Formula & Space group & Case & Functional & Remark & Result & experimental value \\
\hline
CrGa4 & C2/m & +2% biaxial strain in the (001) plane & GGA-PBE & - & volume 16.5 Å³ per atom & - \\
PbSnOF$_2$ & Pmmn, no. 59 & - & GGA-PBEsol & - & electron effective mass 0.47 electron masses & - \\
ordered SnS$_{0.25}$SeTe$_{0.75}$ & Pm, no. 6 & - & DFT-LDA & - & density of states within about 0.4 eV of the Fermi level 0.419 states/eV per atom & - \\
NiMn$_3$Te$_4$ & C2/m, no. 12 & - & DFT-LDA & - & density of states at the Fermi level 0.800 states/eV per atom; spin polarisation near the Fermi level 0.24 %; largest spin moment on one atom 2.610 μB & - \\
SiO2 & Fd-3m & - & GW (G₀W₀@PBE) & - & calculated band gap 8.49 eV & SiO2 (amorphous, fused silica): band gap = 9.0 eV (298 K) \\
ordered In$_{0.125}$Ga$_{0.625}$Sc$_{0.25}$N & P-42m, no. 111 & - & GGA-PBEsol & - & lattice constant a 4.627 Å; lattice constant c 9.364 Å; density 5.512 g/cm³; mean distance to the nearest neighbour 1.988 Å; shortest distance from Ga to its first shell of neighbours 1.959 Å; longest distance from Ga to its first shell of neighbours 1.969 Å & - \\
MnFe$_4$Co$_2$ & Fmm2, no. 42 & - & GGA-PBE & - & density of states within about 0.2 eV of the Fermi level 0.975 states/eV per atom; spin polarisation near the Fermi level -3.62 %; largest spin moment on one atom 2.655 μB & - \\
Co$_2$PtNi$_2$ & R-3m, no. 166 & biaxial ε$_∥$ = +1.6%, (0001) plane & GGA-PBE & - & magnetic moment 1.03 μB per atom & - \\
Mo3VS8 & Imm2 & +0.5% uniaxial strain along [001] & PBE+D3(BJ) & - & density of states within about 0.4 eV of the Fermi level 0.243 states/eV per atom; energy relative to the unstrained cell 0.252 meV/atom; uniaxial stress, positive in tension 1.033 GPa & - \\
PbHgS$_2$ & P3m1, no. 156 & - & DFT-LDA & - & electron effective mass 0.19 electron masses & - \\
Na$_2$ScFeF$_7$ & Imma, no. 74 & - & PBE+U & - & lattice constant a 7.467 Å; lattice constant b 10.82 Å; lattice constant c 7.757 Å & - \\
Fe$_4$AsPCl$_2$ & P4mm, no. 99 & - & DFT-LDA & - & density of states within about 0.4 eV of the Fermi level 0.686 states/eV per atom; spin polarisation near the Fermi level -13.17 %; largest spin moment on one atom 2.180 μB & - \\
PbHgTe$_2$ & R-3m, no. 166 & pressurized to 1 GPa & r2SCAN meta-GGA & - & density of states within about 0.2 eV of the Fermi level 0.315 states/eV per atom; mean Fermi velocity 6.409 10⁵ m/s & - \\
In$_4$NPAs$_2$ & Cm, no. 8 & - & PET-OMAD-S (machine-learned potential) & - & volume 23.9 Å³ per atom & - \\
Mg$_2$ZnO$_3$ & I4/mmm, no. 139 & [100] axis strained uniaxially by -0.8% & SevenNet-0 (machine-learned potential) & - & lowest optical phonon at the zone centre (negative if imaginary) 152.6 cm⁻¹ & - \\
ordered Zr$_{0.5}$Ti$_{0.5}$S$_2$ & P-3m1, no. 164 & biaxial ε$_∥$ = -2.4%, (0001) plane & PBE+D3(BJ) & - & lowest optical phonon at the zone centre (negative if imaginary) 42.13 cm⁻¹ & - \\
ScTi$_2$FeO$_6$ & R3, no. 146 & - & MACE-MPA-0 (machine-learned potential) & - & shear modulus (Hill average) 46.38 GPa; Young's modulus (Hill average) 127.0 GPa; elastic constant C11 254.8 GPa; elastic constant C12 141.4 GPa; elastic constant C13 122.9 GPa; elastic constant C33 192.4 GPa & - \\
CdZnAsCl & R3m, no. 160 & - & PET-OMAD-S (machine-learned potential) & without LO-TO splitting & highest zone-center phonon 262 cm⁻¹ & - \\
ordered Sc$_{0.5}$In$_{0.25}$Al$_{0.25}$N & R-3m, no. 166 & - & GGA-PBEsol & - & formation energy -1.23 eV per atom & - \\
ordered Sn$_{0.5}$Si$_{0.5}$C & R3m, no. 160 & - & PET-OMat-S (machine-learned potential) & - & elastic constant C44 104.6 GPa & - \\
Ba$_2$ZrRuO$_6$ & C2/m, no. 12 & - & GGA-PBE & - & mean distance from the Zr site to its 6 nearest neighbours 2.137 Å & - \\
CSi7 & R3m & - & GGA-PBE & - & density of states within about 0.2 eV of the Fermi level 0.077 states/eV per atom & - \\
Bi3MnO6 & P31c & - & r2SCAN meta-GGA & - & largest spin moment on one atom 3.810 μB & - \\
MoPd$_2$Co$_3$Si$_3$ & Amm2, no. 38 & - & WC & - & calculated band gap 0.00 eV & - \\
α-manganese sulfide & Fm-3m, no. 225 & pressurized to 3 GPa & r2SCAN+rVV10 & not the ground state & volume 16.8 Å³ per atom & MnS (Fm-3m) at ambient pressure: volume = 17.82 Å³/atom (diffraction) \\
zinc-blende tin carbide & - & - & r2SCAN meta-GGA & - & calculated band gap 0.97 eV & - \\
FeB-type manganese monoboride & - & ferromagnetic (010) planes stacked antiferromagnetically & GGA-PBEsol & - & magnetic moment 0.00 μB per atom & MnB (Pnma): saturation moment per atom = 0.96 μB (extrapolated to 0 K) \\
Mn3Pd3AsP2 & P-62m & - & PET-OMat-S (machine-learned potential) & without LO-TO splitting & highest zone-center phonon 322 cm⁻¹ & - \\
Li2TiF6 & P42/mnm & - & PET-MAD-S 1.6 (machine-learned potential) & without LO-TO splitting & highest zone-center phonon 695 cm⁻¹ & - \\
TaWS$_4$ & Cm, no. 8 & [100] axis strained uniaxially by +2.4% & r2SCAN meta-GGA & doubtful: the average over energy may be far from the value at the Fermi level itself, and can even change the other way & density of states within about 0.4 eV of the Fermi level 0.281 states/eV per atom & - \\
Au$_2$Ta$_2$P$_3$Cl$_3$ & Amm2, no. 38 & - & PET-OMat-S (machine-learned potential) & - & volume 19.8 Å³ per atom & - \\
InAu$_3$O$_2$ & Pmma, no. 51 & - & r2SCAN+D3(BJ) & - & density of states within about 0.4 eV of the Fermi level 0.178 states/eV per atom & - \\